DFT results

Q: What does r²SCAN give for BaAuSn (P63/mmc, #194) (+1.5% biaxial strain in the (11-20) plane)?
A: The cell volume per atom is 32.5 A^3/atom.

Q: What does vdW-DF give for scheelite-type BaMoO4 (I41/a) (-0.75% biaxial strain in the (001) plane)?
A: The cell volume per atom is 17.9 A^3/atom.
Experiment gives unstrained BaMoO4 (I41/a) a volume of 16.67 Å³/atom (298 K, diffraction).

Q: What does HSE12s give for ordered Ga0.5Al0.5N (R3m, #160)?
A: The cell volume per atom is 10.8 A^3/atom.

Q: What does MACE-MPA-0 (machine-learned potential) give for Cu2CdGeSeTe3 (Cm, #8)?
A: The cell volume per atom is 28.3 A^3/atom.